At the NEVPT2 level, farringtonite magnesium orthophosphate [No. 14] shows a Ni²⁺ ³T_2 absorption band energy of 0.868 eV, a d–d excitation energy to the ³T_1(F) state of nickel(II) of 1.51 eV and a ligand-field excitation energy to the ³T_1(P) state of nickel(II) of 3.17 eV.

According to r²SCAN, the (332) surface plane of C16 Zr$_2$Ni (no spin) has a γ$_{surf}$ of 1.9 J/m2.

According to r2SCAN+rVV10, LaAg$_3$Sn$_2$ [No. 191] has a mass density of 8.39 g/cm^3, a formation energy with respect to competing phases of 207 meV/atom, a cohesive energy E$_c$ of 3.65 eV atom⁻¹ and a total density of states (TDOS) at E$_F$ of 0.50 per eV per atom.

According to the study of adsorption in HSE06 (starting from r2SCAN's structures), the (0001) surface plane of Sc$_6$WO$_{12}$ [No. 148] has an E$_{ads}$ of H$_2$O (HSE06) of -0.71 eV, an E$_{ads}$ of NH$_3$ (HSE06) of -0.69 eV and an adsorption energy of H$_2$O relative to that of NH$_3$ at the HSE06 level of -0.03 eV.

According to r²SCAN, CaZr$_2$Ir$_2$ [No. 139] has a rigidity modulus of 34 GPa and a Young's modulus of 92 GPa.

At the HSE06, on the structure from r2SCAN+rVV10, of the electrons alone, at long wavelengths level, Cr$_2$TiO$_8$ [No. 12] shows a n (HSE06) of 2.203 and a HSE06 birefringence of 0.310.

At the r2SCAN+rVV10 level, the (10$\bar{1}$) surface plane of C$_4$S$_6$ [No. 14] shows a γ$_{surf}$ of 0.2 J/m2.

According to r2SCAN+rVV10, Si$_2$Se [No. 63] has a rigidity modulus of 27 GPa and a Young's modulus of 67 GPa.

According to r²SCAN, PdZn$_3$ [No. 139] has a net spin moment of 0.0 μ_B/atom.

According to r2SCAN+U+rVV10, Mo2O3 [R-3c] has a mass density of 6.67 g/cm^3 and a formation energy with respect to competing phases of -88 meV/atom.

At the r²SCAN level, LiSc$_3$Te$_4$ [No. 139] shows a bulk modulus K of 57 GPa.

At the r²SCAN level, Ca2Rh3Sb [R-3m] shows a formation energy per atom of -0.7 eV atom⁻¹.

At the r²SCAN level, the (101) surface of HfTiO4 [P21212] shows a γ$_{surf}$ of 1.2 J/m2.

According to r2SCAN+U+rVV10, spinel nickel orthogermanate has a net spin moment of 0.0 μ_B/atom.

According to r²SCAN, TiMoC$_2$ [No. 194] has a net spin moment of 0.0 μ_B/atom.

At the r2SCAN+rVV10 level, Bi$_7$TiSb$_{24}$Se$_{48}$ [No. 8] shows a computed band gap of 0.5 eV.

According to r2SCAN+rVV10, CdAl4As4S [Cm] has a net spin moment of 0.0 μ_B/atom.

According to RPBE, the (001) surface of MnPt7Ge2 [I4/mmm] has a ΔE$_{ads}$(OH) at the RPBE level of -0.07 eV, a ΔE$_{ads}$(OOH) at the RPBE level of 3.52 eV and an E$_{ads}$(OH) − E$_{ads}$(OOH) (RPBE) of -3.589 eV.

According to r2SCAN+rVV10, CdZnTeSe [No. 160] has a formation energy per atom of -0.6 eV atom⁻¹.

At the the study of doping limits (r2SCAN+rVV10, against HSE06's band edges) level, ordered Mg$_{0.2}$Cd$_{0.8}$Te [No. 119] shows a p-type Fermi-level pinning energy above the valence-band maximum of -0.02 eV, a depth of the n-type pinning level below the bottom of the conduction band of -0.13 eV and a larger of the doping-limit offsets E$_C$ − E$_{lim}$(n) and E$_{lim}$(p) − E$_V$ of -0.02 eV.

According to r2SCAN+U, Cu$_{15}$Mg$_8$GeO$_{32}$ [No. 12] has a formation energy per atom of -1.3 eV atom⁻¹.

At the r2SCAN+rVV10 level, Y$_3$IrO [No. 63] shows a volume per atom of 20 Å^3/atom.

According to r²SCAN, BaIr [No. 166] has a maximum local moment m$_{max}$ of 0.50 μ_B, a magnetization of 0.13 T, an abs(P(E$_F$)) of 30 % and an energy of the lowest non-ferromagnetic order relative to the ferromagnetic state of 26 meV per magnetic atom.

At the r2SCAN+U level, λ-manganese(IV) oxide shows a maximum local moment m$_{max}$ of 2.70 μ_B and an energy of the lowest non-ferromagnetic order relative to the ferromagnetic state of 5 meV per magnetic atom. As measured, MnO2 (rutile, P42/mnm) has an ordered moment of 2.34 μB (for Mn, neutron scattering).

At the r²SCAN level, the (211) surface plane of Cr3Si-type Nb$_3$Sb shows a r2SCAN molecular adsorption energy of H$_2$O of -0.98 eV.

According to r2SCAN+rVV10, CsAgPSe$_3$ [No. 14] has a formation energy per atom of -0.6 eV atom⁻¹.

At the r²SCAN level, SrCaYBiO$_6$ [No. 2] shows a bulk modulus K of 132 GPa.

At the a hydrogen-like model (on r2SCAN's band mass) level, an interstitial magnesium atom in perovskite calcium titanium trioxide [No. 62] (remark: a hydrogen-like estimate) shows a donor ionisation energy (E$_C$ − E$_D$) of 0.00 eV and a depth of the defect's deepest level from the nearer band edge of 0.00 eV.

At the HSE level, Ca$_3$BeON$_2$ [No. 123] shows a volume per atom of 14 Å^3/atom.

At the r2SCANh level, MoBe4Cd3Sn8P16 [I-4] shows a mass density of 4.48 g/cm^3 and a formation energy with respect to competing phases of 111 meV/atom.

According to r2SCAN (on a learned potential's structures, which DFT didn't relax again where its forces were small, with any size correction from that potential's own relaxations), cadmium oxyorthosilicate (Cd$_3$SiO$_5$) [No. 129] has an interstitial Cu migration barrier along the lowest-energy path of 0.535 eV.

At the HSEsol level, Bi2NiO6 [P42/mnm] shows a formation energy per atom of -0.9 eV atom⁻¹.